Computed values

According to PBE+D3(BJ), I_Se in trigonal ordered Ta₀.₇₅Nb₀.₂₅S₁.₇₅Se₀.₂₅ (P3m1, no. 156) (sublattice concentration 1/4) has an a of 3.324 Å, a lattice constant c of 23.81 Å, a ⟨d⟩ from the doped site to its 3 NNs of 2.821 Å and a relative change in mean atomic volume of 1.687 %.
According to PBEsol, beta-cobalt has an a of 3.479 Å, a volumetric mass density of 9.294 g cm⁻³, a mean nearest-neighbor separation of 2.460 Å and a smallest interatomic separation of 2.460 Å. As measured, it has a = 3.544 Å (αCo (fcc)) and a density of 8.73 g/cm³ (fcc, phase not stable at 20 C, measurement temperature unclear).
At the r2SCAN+D3(BJ) level, Sb_Sn (next to 2 S and 4 Se) in monoclinic ordered SnS₀.₅Se₁.₅ (Pc, no. 7) (Sb doping level: 25%) shows an a of 6.193 Å, a b lattice parameter of 7.596 Å, a lattice constant c of 6.573 Å, a ⟨d⟩ from the doped site to its 6 NNs of 2.723 Å and a relative change in mean atomic volume of 1.050 %.
At the PBE+D3(BJ) level, Bi_Te (site 1 of 2) in trigonal ordered In₀.₇₅Ga₀.₂₅Te₀.₅Se₀.₅ (P3m1, no. 156) (sublattice concentration 1/8) shows an a of 4.092 Å, a lattice constant c of 17.21 Å, a ⟨d⟩ from the doped site to its 3 NNs of 2.930 Å and a relative change in mean atomic volume of -0.381 %.
According to PBEsol, trigonal zinc germanium nitride (ZnGeN₂) (P3m1, no. 156) has an a of 3.172 Å and a lattice constant c of 5.289 Å.
At the PBEsol level, a 2D form of ordered MoS₁.₅Te₀.₅ shows an a of 3.228 Å, a b lattice parameter of 5.550 Å, a mean nearest-neighbor separation of 2.439 Å, a z_max − z_min of the atomic positions of 3.498 Å and a mean interatomic distance between sulfur and its 3 nearest neighbouring atoms of 2.395 Å.
At the PBEsol level, trigonal Mg₂ZnS₃ (P3̄m1, no. 164) shows an a of 3.628 Å, a lattice constant c of 8.870 Å, a volumetric mass density of 3.453 g cm⁻³, a mean nearest-neighbor separation of 2.552 Å and a smallest interatomic separation of 2.527 Å.
At the r2SCAN level, Bi_Te (site 3 of 6) in triclinic Hg₂ZnTe₃ (P1, no. 1) (sublattice concentration 1/12) shows an a of 4.470 Å, a b lattice parameter of 7.928 Å, a lattice constant c of 12.04 Å, a ⟨d⟩ from the doped site to its 4 NNs of 2.753 Å and a relative change in mean atomic volume of 0.388 %.
At the PBE level, bcc sodium shows an a of 4.178 Å, a volumetric mass density of 1.047 g cm⁻³, a mean nearest-neighbor separation of 3.618 Å and a mean interatomic distance between sodium and its 8 nearest neighbouring atoms of 3.618 Å. As measured, Na (Im-3m) has a = 4.25 Å and a density of 971 kg/m³ (293 K).
According to r2SCAN+D3(BJ), Ti_Hf in trigonal HfSnS₄ (P3̄m1, no. 164) (sublattice concentration 1/4) has an a of 3.617 Å, a lattice constant c of 11.75 Å, a ⟨d⟩ from the doped site to its 6 NNs of 2.463 Å and a relative change in mean atomic volume of -1.666 %.
According to PBE, Sc3Al2N5 (R-3m) has an a of 3.086 Å and a lattice constant c of 37.49 Å.
At the PBE+D3(BJ) level, monoclinic InTaS₂Se₂ (Pm, no. 6) shows an a of 5.808 Å, a b lattice parameter of 3.613 Å, a lattice constant c of 6.670 Å, a volumetric mass density of 6.147 g cm⁻³, a mean nearest-neighbor separation of 2.524 Å and a β (conventional cell) of 92.22 °.
According to r2SCAN, monoclinic ordered Si₀.₅Ge₀.₁₂₅Sn₀.₃₇₅ (P2, no. 3) has an a of 5.867 Å, a b lattice parameter of 5.922 Å and a lattice constant c of 5.878 Å.
According to r2SCAN, Si_N (site 3 of 5) in rhombohedral Y₂Sc₂InN₅ (R3m, no. 160) (sublattice concentration 1/15) has an a of 3.386 Å, a lattice constant c of 40.86 Å, a ⟨d⟩ from the doped site to its 6 NNs of 2.611 Å and a relative change in mean atomic volume of 4.620 %.
At the PBEsol level, S substituting for As in ZnSiAsBi (R3m) (1 in 7) shows an a of 4.161 Å, a lattice constant c of 20.49 Å, a ⟨d⟩ from the doped site to its 4 NNs of 2.397 Å and a relative change in mean atomic volume of -0.055 %.
According to rev-vdW-DF2, alpha-GeSe (Pnma) has an a of 11.00 Å, a b lattice parameter of 3.891 Å, a lattice constant c of 4.381 Å, a volumetric mass density of 5.370 g cm⁻³, a mean nearest-neighbor separation of 2.589 Å and a mean spacing of neighbouring layers of 5.500 Å. In experiments on it, a = 10.818, b = 3.833, c = 4.388 Å (powder XRD, on the paper's own axes) and the density is 5.6 g/cm³ (orthorhombic, 298 K).
According to PBEsol, hexagonal NaSrAs (P6̄2m, no. 189) has an a of 7.777 Å and a lattice constant c of 4.556 Å. When NaSrAs (P-62m) is measured, a = 7.829, c = 4.585 Å (diffraction).
At the PBE level, F substituting for O in SnOS (P213) (1 in 16) shows an a of 5.838 Å, a ⟨d⟩ from the doped site to its 3 NNs of 2.349 Å and a relative change in mean atomic volume of 1.617 %.
At the PBE level, tetragonal ordered W₀.₅Mo₀.₅O₃ (P4mm, no. 99) shows an a of 5.314 Å and a lattice constant c of 4.082 Å.
According to r2SCAN, alpha-tin has an a of 6.565 Å. As measured, it has a = 6.489 Å (α (gray tin, diamond cubic), 298 K).
At the PBEsol level, Ga3AlSb4 (Cm) shows an a of 14.21 Å, a b lattice parameter of 8.642 Å and a lattice constant c of 10.30 Å.
At the LDA level, Ni_Pt in hexagonal Mg₂PtSi (P6₃/mmc, no. 194) (sublattice concentration 1/8) shows an a of 4.225 Å, a lattice constant c of 8.391 Å, a ⟨d⟩ from the doped site to its 3 NNs of 2.350 Å and a relative change in mean atomic volume of -1.008 %.
At the rev-vdW-DF2 level, hexagonal WTiSe₄ (P6̄m2, no. 187) shows an a of 3.380 Å and a lattice constant c of 12.90 Å.
According to r2SCAN, Zr substituting for Hf (6-fold site) in Hf3Si2 (P4/mbm) (1 in 18) has an a of 6.998 Å, a lattice constant c of 3.663 Å, a ⟨d⟩ from the doped site to its 6 NNs of 2.778 Å and a relative change in mean atomic volume of 0.256 %.